Computed values

| Compound | Space group | Case | Theory | Remark | Result | measured |
|---|---|---|---|---|---|---|
| MoSeTe | P-6m2 | arsenic incorporated on the selenium sublattice (As_Se), 1 of 8 replaced | PET-OMat-S+D3(BJ) (machine-learned potential) | - | energy of substitution 1.01 eV | - |
| vacancy-ordered double perovskite Rb2TiCl6(111) surface | Fm-3m | slab thickness = 17.7 Å | DFT (PBE) | - | ionization potential 6.70 eV | - |
| In2O3 | - | (0001)-oriented film, film thickness ~10 Å | RPBE | - | computed band-gap energy 1.43 eV | - |
| WMoIrCo2Cu3 | Pm | - | MS2 | doubtful: it includes the strain energy of another functional's geometry | E_form 0.17 eV atom⁻¹ | - |
| HfSn2GeO8 | Cmm2 | neutral oxygen monovacancy (V_O) (site 1 of 4), 24-site supercell, all Δμ = 0 relative to the elemental phases | DFT-LDA | - | formation enthalpy 4.55 eV | - |
| ordered Sn0.75Si0.25(11-20) surface | P3m1 | H-capped slab of thickness 6.6 Å | DFT (PBE) | - | γ (relative to bulk and molecular H2) 0.337 J/m^2 | - |
| NiFe(11-20) surface | P-6m2 | slab thickness = 8.6 Å | EAM (force field) | - | specific surface energy 1.83 J/m^2 | - |
| In2GaSb3(100) surface | I-4m2 | slab thickness = 9.2 Å | DFT (PBE) | - | electron affinity χ 4.02 eV | - |
| B3N2P | P3m1 | sulfur incorporated on the nitrogen sublattice (S_N) (site 2 of 2), 1 of 8 replaced | PW91 | doubtful: it includes the strain energy of another functional's geometry | energy of substitution 3.36 eV | - |
| CdHg4Se4Te | Imm2 | (010) surface, 4.5 Å film | PBE+D3(BJ) | doubtful: it includes the strain energy of another functional's geometry | specific surface energy 0.27 J/m^2 | - |
| Heusler LiNi2Sn(110) surface | - | slab thickness = 10.6 Å | r2SCAN meta-GGA | - | work function φ 4.13 eV | - |
| MgCdZn4O6 | P3m1 | S substituting for O (site 3 of 6), 1 in 18 | DFT-LDA | - | cell length a 3.276 angstrom; c 16.07 angstrom; avg. dopant–NN distance (4 neighbors) 2.269 angstrom; relative change in mean atomic volume 3.125 % | - |
| HfZrSnSe6 | P3m1 | neutral tin monovacancy (V_Sn), calculated in a cell of 36 atoms | DFT (PBE) | doubtful: the moment doesn't fit the electron count, so bands are partly filled on this k-mesh | net spin magnetization integrated over the cell 3.778 μ_B; highest spin moment of any atom 0.620 μ_B | - |
| Sc4Ir7Si6 | Im-3m | neutral iridium monovacancy (V_Ir) (6-fold site), 34-site supercell, all Δμ = 0 relative to the elemental phases | DFT (PBEsol) | - | formation enthalpy 5.50 eV | - |
| Ge2SiC | P3m1 | aluminum incorporated on the germanium sublattice (Al_Ge) (3-fold site), 1 of 18 replaced | DFT (PBEsol) | - | electronic DOS in a window of about ±0.4 eV centered on the Fermi energy 0.153 states/eV per atom | - |
| InAlPAs(11-20) surface | R3m | slab thickness = 4.1 Å | PET-MAD-S 1.6 (machine-learned potential) | - | specific surface energy 0.59 J/m^2 | - |
| PdPb2(101) surface | I4/mcm | slab thickness = 11.1 Å | DFT (PBEsol) | - | electronic DOS in a window of about ±0.2 eV centered on the Fermi energy 0.476 states/eV per atom | - |
| Al5BN6 | R3 | germanium incorporated on the boron sublattice (Ge_B), 1 of 4 replaced | PET-OMat-S (machine-learned potential) | - | energy of substitution 1.13 eV | - |
| PbSnO2 | P4mm | sheet, 2 layers | DFT-LDA | - | computed band-gap energy 1.12 eV | - |
| Al5GaSb2As4 | P3m1 | - | DFT (PBEsol) | doubtful: the gap is so narrow that the bands may be inverted | hole effective mass (harmonic mean over directions) 0.165 m_e | - |
| GeS | - | ultrathin sheet | LDA+SOC | - | electron affinity χ 3.68 eV | - |
| NaSb(001) surface | P21/c | slab thickness = 11.0 Å | DFT (PBEsol) | - | specific surface energy 0.23 J/m^2 | - |
| ordered SnS1.25Se0.75 | Pm | - | HSE06 hybrid DFT | - | computed band-gap energy 1.48 eV | SnS1.25Se0.75 (alloy, P-3m1): optical gap = 1.71 eV (300 K, piezoreflectance) |
| ordered GaAs0.2Sb0.8(100) surface | Imm2 | slab thickness = 8.7 Å | DFT (PBE) | - | ionization potential 4.60 eV | - |
| β-Ge3N4(0001) surface | P63/m | slab thickness = 4.6 Å | PET-MAD-S 1.6+D3(BJ) (machine-learned potential) | - | specific surface energy 2.49 J/m^2 | - |
| Ba2ZrSnO6 | P4/mmm | neutral interstitial hydrogen (H_i), calculated in a cell of 30 atoms | mBJ | - | computed largest energy gap near the Fermi level 4.206 eV; computed ε(lowest unoccupied) − ε(highest occupied) 0.000 eV | undoped BaZr0.5Sn0.5O3 (alloy, Pm-3m): band gap = 4.2 eV (UV-vis diffuse reflectance at room temperature) |
| Sn2BiSb3Te8 | Pm | - | DFT (PBE) | - | E_form -0.06 eV atom⁻¹ | - |
| CdHgSSe | R3m | - | r2SCAN meta-GGA | - | computed minimum direct band gap 0.169 eV | - |
| fcc Ir(001) surface | - | slab thickness = 5.8 Å | DFT (PBE) | - | specific surface energy 2.80 J/m^2 | - |
| half-Heusler ScAuSn(110) surface | F-43m | slab thickness = 4.5 Å | DFT (PBEsol) | - | mean nearest-neighbour (NN) spacing 2.687 angstrom; slab thickness between the outermost nuclei 2.504 angstrom; smallest interatomic separation 2.613 angstrom | - |
| vacancy-ordered double perovskite Rb2PdCl6 | Fm-3m | (111) surface, 17.1 Å film | r2SCAN meta-GGA | - | specific surface energy 0.10 J/m^2 | - |
| rock salt KCl | Fm-3m | - | r2SCAN meta-GGA | - | average volume per atom 30.7 Å³/atom | volume = 31.08 Å³/atom (298 K, diffraction) |